compound	space group	system	theory	remark	result	measured
AlAu3O6	#12	-	r2SCAN	-	theoretical direct band gap 1.356 eV	-
CaAg2S2	#164	pressurized to 20 GPa	LDA	-	hole effective mass (harmonic mean over directions) 0.379 m0; median optical transition energy 5.016 eV	-
ilmenite-type ZnSiO3	#148	(10-10)-plane biaxial strain: -1%	HSE06	-	unit-cell edge length c 13.69 Å; ρ_calc 5.289 g/cm³; mean distance to the closest neighbouring atom 1.804 Å; minimum first-shell distance around Zn 1.966 Å; maximum first-shell Zn–neighbour separation r_max 1.979 Å; out-of-plane strain normal to (10-10) 0.659 %	unstrained ZnSiO3 (ilmenite, R-3): a = 4.746, c = 13.757 Å, density 5.253 g/cm³ (X-ray density, powder X-ray diffraction)
CoPt6Fe5	#65	pressurized to 10 GPa	PBEsol+DMFT	-	maximum PM-phase persistent d-shell moment 2.479 μ_B; largest instantaneous d-electron local moment 2.748 μ_B	-
Y5AsSe4	#71	-	AM05	doubtful: it includes the strain energy of another functional's geometry	formation energy -1.78 eV/atom	-
SrCaIr3Rh	R3m	-	PBEsol	-	density of states within about 0.4 eV of the Fermi energy 0.991 states/eV per atom	-
rock-salt YN	Fm-3m	-1% biaxial strain in the (111) plane	LDA	-	E_strain 3.463 meV per atom; average in-plane normal stress (+ tensile, − compressive) -4.056 GPa	-
MoPtSi	#65	-	optB88-vdW	doubtful: it includes the strain energy of another functional's geometry	formation energy -0.15 eV/atom	-
SrLa2SnO6	#146	under biaxial strain of +2% in the (0001) plane, other dimensions fixed	DD-PBE0	-	theoretical direct band gap 5.628 eV	-
SrO	#194	(11-20)-plane biaxial strain: -2%	r2SCAN	-	theoretical E_gap 3.41 eV	unstrained SrO (Fm-3m): band gap 5.8 eV
Fe2C	#140	pressurized to 8 GPa	PET-OMat-S (machine-learned potential)	-	V/N 8.4 A^3/atom	-
C7H7IN2S	#2	pressurized to 2 GPa	r2SCAN+D3(BJ)	-	CBM effective mass 2.66 m0	-
Cd3HgSSe3	#6	-	HSE06	-	a-axis lattice constant 7.029 Å; unit-cell parameter b 4.311 Å; unit-cell edge length c 7.465 Å; ρ_calc 5.923 g/cm³; mean distance to the closest neighbouring atom 2.610 Å; β (conventional cell) 90.02 deg	-
hcp Pd	#194	-	MEAM (force field)	-	V/N 14.7 A^3/atom	Pd (Fm-3m): volume 14.71 Å³/atom (diffraction)
SrMnCl4	#10	same cell size and shape as CaMnCl4	M11	-	maximum local spin moment 4.779 μ_B	-
La4AgO7	#12	-	BEEF-vdW	-	density of states within about 0.4 eV of the Fermi energy 0.061 states/eV per atom	-
Ag2ZnSiS4	#7	pressurized to 3 GPa	HSE06	-	a-axis lattice constant 6.366 Å; unit-cell parameter b 6.490 Å; unit-cell edge length c 10.05 Å; ρ_calc 4.492 g/cm³; mean distance to the closest neighbouring atom 2.236 Å; minimum first-shell distance around Zn 2.309 Å	Ag2ZnSiS4 (monoclinic, Pc) at ambient pressure: density 4.366 g/cm³ (calculated from X-ray cell)
MnNi2Al3	#123	-	PBEsol	-	formation energy -0.54 eV/atom	-
C24H16N2	#14	-	r2SCAN+rVV10	-	formation energy -0.01 eV/atom	-
ScCuOSe	#166	-	PBEsol	-	V/N 14.5 A^3/atom	-
Ru4IrPtNi2Al8	#42	-	PBEsol	-	density of states within about 0.4 eV of the Fermi energy 0.293 states/eV per atom	-
alpha-Ti	-	applied [0001]–[11-20] shear of +2.25%	PBEsol	doubtful: the average over energy may be far from the value at the Fermi level itself, and can even change the other way	density of states within about 0.2 eV of the Fermi energy 1.137 states/eV per atom	-
Fe2CoNi4	#44	-	GAM	-	density of states within about 0.2 eV of the Fermi energy 0.953 states/eV per atom; spin polarization ratio near the Fermi energy -71.85 %; maximum local spin moment 2.875 μ_B	-
In3GaTe4	-	ultrathin sheet, uniaxial ε = +0.75% along the shortest lattice translation	PBEsol	-	E_strain 0.283 meV per atom; 2D uniaxial stress σ (positive in tension) 0.333 N/m	-